DFT results

At the MACE-MPA-0 (machine-learned potential) level, NiAgPb4 [P4/mmm] shows a frequency of the lowest Γ-point optical mode (negative values denote imaginary frequencies) of 19.42 cm⁻¹.
At the PBEsol level, AlGaTe3 [Cc] (+2% (100) biaxial strain, out-of-plane dimension fixed) shows a frequency of the lowest Γ-point optical mode (negative values denote imaginary frequencies) of 28.73 cm⁻¹.
According to SevenNet-0 (machine-learned potential), LaBiRuAlO6 [R3] (pressurized to 12 GPa) has a frequency of the lowest Γ-point optical mode (negative values denote imaginary frequencies) of 112.4 cm⁻¹.
At the PBEsol level, TiNb4AlC2 [P-6m2] shows a frequency of the lowest Γ-point optical mode (negative values denote imaginary frequencies) of -72.50 cm⁻¹.
At the r2SCAN level, TaPt2 [Immm] (pressurized to 12 GPa) shows a frequency of the lowest Γ-point optical mode (negative values denote imaginary frequencies) of 117.7 cm⁻¹.
At the MACE-MPA-0 (machine-learned potential) level, MnGaGe [P4/nmm] shows a frequency of the lowest Γ-point optical mode (negative values denote imaginary frequencies) of 96.90 cm⁻¹.
According to r2SCAN, 2H-SiGe has a frequency of the lowest Γ-point optical mode (negative values denote imaginary frequencies) of 77.42 cm⁻¹.
At the MACE-MPA-0 (machine-learned potential) level, Mg2Cd4S3Se3 [Cm] shows a frequency of the lowest Γ-point optical mode (negative values denote imaginary frequencies) of 41.60 cm⁻¹.
At the r2SCAN level, Be2CuAlTe4 [I-42m] (pressurized to 1.5 GPa) shows a frequency of the lowest Γ-point optical mode (negative values denote imaginary frequencies) of 78.85 cm⁻¹, a mean clamped-ion dielectric constant of 7.677 and a mean long-wavelength refractive index of 2.771.
At the rVV10 level, Zr2SnS5Se [P3m1] shows a frequency of the lowest Γ-point optical mode (negative values denote imaginary frequencies) of 23.58 cm⁻¹.
At the PET-OMat-S (machine-learned potential) level, InAl3P3As [P3m1] shows a frequency of the lowest Γ-point optical mode (negative values denote imaginary frequencies) of 56.18 cm⁻¹.
According to r2SCAN, hafnon (hafnium(IV) silicate) (-2% axial strain in the [110] direction) has a frequency of the lowest Γ-point optical mode (negative values denote imaginary frequencies) of 138.9 cm⁻¹, a lattice thermal conductivity at 300 K, averaged over x, y and z of 20.53 W/m·K, a κ_L perpendicular to c at 300 K of 20.09 W/m·K, a c-axis phonon thermal conductivity κ_ph at T = 300 K of 21.40 W/m·K and an isotopically pure lattice thermal conductivity κ_pure at 300 K, averaged over x, y and z of 20.66 W/m·K. In experiments on unstrained HfSiO4 (I41/amd), the thermal conductivity is 13.3 W/(m K) (polycrystal, 97.6% dense, 303 K, laser flash and hot disk) and the thermal conductivity is 11 W/(m K) (polycrystal, 295 K).
According to BEEF-vdW, Ga3BP4 [R3m] has a frequency of the lowest Γ-point optical mode (negative values denote imaginary frequencies) of 68.55 cm⁻¹.
At the PBEsol level, K2GaInO4 [P2/m] shows a frequency of the lowest Γ-point optical mode (negative values denote imaginary frequencies) of 107.6 cm⁻¹.
According to PBEsol, Sc2SeS [R3m] has a frequency of the lowest Γ-point optical mode (negative values denote imaginary frequencies) of 170.6 cm⁻¹.
According to PBEsol, Ag3CuAl4 [P4/mmm] has a frequency of the lowest Γ-point optical mode (negative values denote imaginary frequencies) of 56.56 cm⁻¹.
At the PBEsol level, Al2PAs [C2/m] shows a frequency of the lowest Γ-point optical mode (negative values denote imaginary frequencies) of 59.14 cm⁻¹, a lattice thermal conductivity at 300 K, averaged over x, y and z of 25.14 W/m·K and an isotopically pure lattice thermal conductivity κ_pure at 300 K, averaged over x, y and z of 25.14 W/m·K.
According to PBEsol, Sn3Si11 [R3m] has a frequency of the lowest Γ-point optical mode (negative values denote imaginary frequencies) of 39.31 cm⁻¹, a lattice thermal conductivity at 300 K, averaged over x, y and z of 35.05 W/m·K, a κ_L perpendicular to c at 300 K of 41.82 W/m·K, a c-axis phonon thermal conductivity κ_ph at T = 300 K of 21.50 W/m·K and an isotopically pure lattice thermal conductivity κ_pure at 300 K, averaged over x, y and z of 38.78 W/m·K.
According to HSE06, TaVMoRu [P4mm] (+1.5% (100) biaxial strain, out-of-plane dimension fixed) has a frequency of the lowest Γ-point optical mode (negative values denote imaginary frequencies) of 127.1 cm⁻¹.
According to r2SCAN, Mg2Nb2Ti [I4/mmm] (using the Mg2Hf2Ti cell parameters) has a frequency of the lowest Γ-point optical mode (negative values denote imaginary frequencies) of 54.21 cm⁻¹.
At the r²SCAN+D3(BJ) level, SnSiSSe3 [P3m1] (using the SnGeSSe3 cell parameters) shows a frequency of the lowest Γ-point optical mode (negative values denote imaginary frequencies) of 24.31 cm⁻¹.
According to HSE06, Tl3In2Cl2Br3 [Cm] (+2.4% biaxial strain in the (001) plane) has a frequency of the lowest Γ-point optical mode (negative values denote imaginary frequencies) of 20.47 cm⁻¹.
According to r2SCAN, MgHfSiO5 [Cc] (at 12 GPa) has a frequency of the lowest Γ-point optical mode (negative values denote imaginary frequencies) of 25.25 cm⁻¹, a mean clamped-ion dielectric constant of 3.254 and a mean long-wavelength refractive index of 1.804.
According to r2SCAN, LuMgNO [P4/mmm] (biaxially strained by +1% in the (110) plane) has a frequency of the lowest Γ-point optical mode (negative values denote imaginary frequencies) of 94.96 cm⁻¹.